Calculated properties

Formula & Symmetry & System & measured & Method & Remark & Result \\
\hline
C$_{28}$H$_{20}$F$_{4}$N$_{6}$ & P2$_{1}$/m & - & volume 10.27 Å³/atom (150 K, diffraction) & PET-OMAD-S+D3(BJ) (machine-learned potential) & - & average volume per atom 10.1 Å³/atom \\
CoNi$_{3}$PbGe & P3m1 & - & - & PBEsol & - & magnetic moment 0.06 μB per atom \\
WTaMoCo$_{5}$ & Cm & keeping the WTaMoRu$_{5}$ lattice & - & PBEsol & - & magnetic moment 0.09 μB per atom \\
YAuSnS3 & Cmcm & +0.75% biaxial strain in the (001) plane & - & WC & - & calculated E$_{g}$^dir 0.977 eV \\
BaMn2Al2 & I4/mmm & - & - & HSE12 & - & density of states N(E) averaged over approximately E$_{F}$ ± 0.2 eV 0.514 states/eV per atom; highest spin moment of any atom 4.723 Bohr magnetons \\
HfRh4Ag2Si & P4/mmm & on the lattice of HfRh4Zn2Si & - & optB88-vdW & - & density of states N(E) averaged over approximately E$_{F}$ ± 0.2 eV 0.559 states/eV per atom \\
FeAlSe$_{3}$ & Cmc2$_{1}$ & - & - & PBEsol & - & average volume per atom 18.5 Å³/atom \\
Mg$_{2}$HfZrN$_{4}$ & P2/m & +2% (001) biaxial strain & - & r2SCAN & - & calculated E$_{g}$^dir 1.469 eV \\
Sr2VNbO6 & C2/m & spins ferromagnetic & - & PBEsol & - & average volume per atom 12.0 Å³/atom \\
Ti$_{2}$PSb & P6$_{3}$/mmc & - & - & MVS & - & density of states N(E) averaged over approximately E$_{F}$ ± 0.2 eV 0.336 states/eV per atom \\
Nb$_{2}$Co$_{4}$AlGa & P4/mmm & P4/mmm ordered phase, 100% dissimilar pairs & - & r2SCAN & - & density of states N(E) averaged over approximately E$_{F}$ ± 0.4 eV 0.256 states/eV per atom; spin polarisation of the electronic states near the Fermi level 84.10 %; highest spin moment of any atom 1.170 Bohr magnetons \\
tetragonal CHN & - & at 2 GPa & - & HSE06+D3 & - & electron effective mass 0.89 m0 \\
Pd$_{6}$AgAl$_{2}$ & Fmmm & - & - & HSE06 & - & formation energy -0.68 eV/atom \\
BaRh2Sn & P63/mmc & - & - & BLYP & - & density of states N(E) averaged over approximately E$_{F}$ ± 0.2 eV 0.662 states/eV per atom \\
VCo & Pm-3m & +3% uniaxial strain along [111], other dimensions held & - & r²SCAN+SOC & - & density of states N(E) averaged over approximately E$_{F}$ ± 0.2 eV 0.531 states/eV per atom; highest spin moment of any atom 1.509 Bohr magnetons; magnitude of the largest atomic orbital magnetic moment 0.041 Bohr magnetons \\
carbon disulfide & Pbcn & at 2 GPa & - & HSE06+D3 & - & calculated E$_{g}$^dir 3.573 eV; relative enthalpy ΔH vs. the P42/mnm polymorph -9.56 meV atom⁻¹ \\
CrNi$_{6}$Sn & P4/mmm & under uniaxial strain of +2% in the [001] direction & - & PBEsol+DMFT & - & maximum dynamically screened moment of a d shell in the paramagnetic state 2.204 Bohr magnetons; largest equal-time local magnetic moment of any d shell 2.876 Bohr magnetons \\
VSCl & C2/m & - & - & rev-vdW-DF2+SOC & - & density of states N(E) averaged over approximately E$_{F}$ ± 0.2 eV 0.681 states/eV per atom \\
ZnCd$_{3}$Te$_{4}$ & Pm-3m & - & - & LDA & - & formation energy -0.20 eV/atom \\
Pb$_{2}$HgO$_{2}$Cl$_{2}$ & C2/m & +2.4% (010) biaxial strain & - & LDA & - & strong-absorption onset (α = 10 μm⁻¹) 3.044 eV; reflectance at 589 nm 20.50 %; real part of the complex refractive index at 589 nm 2.655; k (589 nm) 0.000; real part of the complex refractive index at 193 nm 2.206; k (193 nm) 1.631 \\
Sc$_{4}$TiMnPt$_{6}$ & P-3m1 & - & - & BEEF-vdW & doubtful: it includes the strain energy of another functional's geometry & formation energy -0.92 eV/atom \\
HgRhF6 & R-3 & - & - & HSE06 & - & magnetic moment 0.12 μB per atom \\
AlB$_{4}$As$_{3}$P$_{2}$ & Fmm2 & - & - & HSE06 & - & calculated band gap 0.38 eV \\
AgCuZnSiTe4 & I-4 & - & - & r2SCAN & - & bulk modulus B 52 GPa \\